Computed values

## NaLuMg6S8 (R-3m)
hybrid DFT (HSE06) results
volume: 22.6 Å³/atom

## DyGaSn (Cmcm)
DFT (r2SCAN) results
volume: 23.7 Å³/atom

## Cu3Sb (Fm-3m)
DFT (r2SCAN) results
volume: 14.7 Å³/atom

## ordered ZnSe0.2S0.8 (I-4m2)
hybrid DFT (HSE06) results
volume: 20.6 Å³/atom

## Ti2NbN4 (Cmmm)
DFT (PBEsol) results
volume: 10.7 Å³/atom

## MnRuSn (Cmcm)
DFT (r2SCAN) results
volume: 16.6 Å³/atom

## LiRhPdSb (P4/nmm)
DFT (r2SCAN) results
volume: 15.2 Å³/atom

## Tl3Ni4InO14 (R-3m)
r²SCAN+U results
volume: 10.5 Å³/atom

## LiCa7Y2BiS4F16 (Cmcm)
r²SCAN+rVV10 results
volume: 14.8 Å³/atom

## TiNbMoSb2Te5 (Cm)
r²SCAN+rVV10 results
volume: 23.3 Å³/atom

## LiY4Mg3 (Pmmm)
r²SCAN+rVV10 results
volume: 27.3 Å³/atom

## CuNb3O8 (Ibam)
DFT (r2SCAN) results
volume: 11.3 Å³/atom
experiment: CuNb3O8 (P21/c): volume 11.67 Å³/atom (diffraction)